Simulation summary

crystal  symmetry  case  experimental value  method  result
CrWN2  Pmm2  +0.8% isotropic strain within the (001) plane  -  r2SCAN  lattice constant a 2.778 Å; lattice constant b 2.810 Å; lattice constant c 4.781 Å; density 11.74 g/cm³; mean distance to the nearest neighbour 2.113 Å; shortest distance from W to its first shell of neighbours 2.116 Å
NbSn4S6Se4  P3m1  -  -  r²SCAN+D3(BJ)  lattice constant a 3.668 Å; lattice constant c 30.23 Å; density 5.072 g/cm³; mean distance to the nearest neighbour 2.596 Å; shortest distance from Nb to its first shell of neighbours 2.523 Å; longest distance from Nb to its first shell of neighbours 2.647 Å
HfZrTi2V2Ru2  P-4m2  -  -  r2SCAN  lattice constant a 4.536 Å; lattice constant c 6.426 Å; density 8.410 g/cm³; mean distance to the nearest neighbour 2.765 Å
MnFeGe  P6_3/mmc  under 9 GPa  MnFeGe (Ni2In type, P63/mmc) at ambient pressure: a = 4.104, c = 5.224 Å  PBEsol  lattice constant a 3.996 Å; lattice constant c 4.874 Å; density 9.037 g/cm³; mean distance to the nearest neighbour 2.350 Å; shortest distance from Fe to its first shell of neighbours 2.307 Å; longest distance from Fe to its first shell of neighbours 2.609 Å
LaPtAu2  C2/c  under 1.5 GPa  -  r2SCAN  lattice constant a 5.318 Å; lattice constant b 13.70 Å; lattice constant c 5.325 Å; density 14.14 g/cm³; mean distance to the nearest neighbour 2.810 Å; shortest distance from Pt to its first shell of neighbours 2.735 Å
Ti2FePdBi2  I-42d  under 2.5 GPa  -  HSE06  lattice constant a 6.105 Å; lattice constant c 12.04 Å; density 10.00 g/cm³; mean distance to the nearest neighbour 2.593 Å; mean distance from the Bi site to its 10 nearest neighbours 2.877 Å
SnSb2O6  C2/c  -  -  r2SCAN  lattice constant a 17.20 Å; lattice constant b 4.851 Å; lattice constant c 5.515 Å; density 6.616 g/cm³; mean distance to the nearest neighbour 1.977 Å; β of the conventional cell 90.83 °
Y6AgIn5  Cmmm  +0.8% [001] uniaxial strain  -  r2SCAN  lattice constant a 5.288 Å; lattice constant b 15.88 Å; lattice constant c 7.488 Å; density 6.421 g/cm³; mean distance to the nearest neighbour 3.205 Å; shortest distance from Y to its first shell of neighbours 3.180 Å
NaNiTi2F11  C2/m  -  -  PBE+U  lattice constant a 8.849 Å; lattice constant b 6.579 Å; lattice constant c 7.427 Å; β of the conventional cell 115.5 °
Fe3Pt2PdNi6  Pmm2  -  -  PBEsol  lattice constant a 3.613 Å; lattice constant b 3.649 Å; lattice constant c 10.82 Å; density 11.82 g/cm³; mean distance to the nearest neighbour 2.516 Å; shortest distance from Pt to its first shell of neighbours 2.552 Å
C6H8N2O2  P2_1/c  under 1 GPa  C6H8N2O2 (P21/c): a = 3.997, b = 8.918, c = 8.925 Å (single crystal, 173 K, single-crystal X-ray diffraction, on the paper's own axes)  HSE06+D3  lattice constant a 3.899 Å; lattice constant b 8.761 Å; lattice constant c 8.728 Å; density 1.595 g/cm³; mean distance to the nearest neighbour 1.161 Å; shortest distance from C to its first shell of neighbours 1.082 Å
B2Al2NP3  P3m1  -1% [11-20] uniaxial strain  -  r2SCAN  lattice constant a 3.311 Å; lattice constant c 11.34 Å; density 2.832 g/cm³; mean distance to the nearest neighbour 1.945 Å; shortest distance from B to its first shell of neighbours 1.591 Å; longest distance from B to its first shell of neighbours 2.019 Å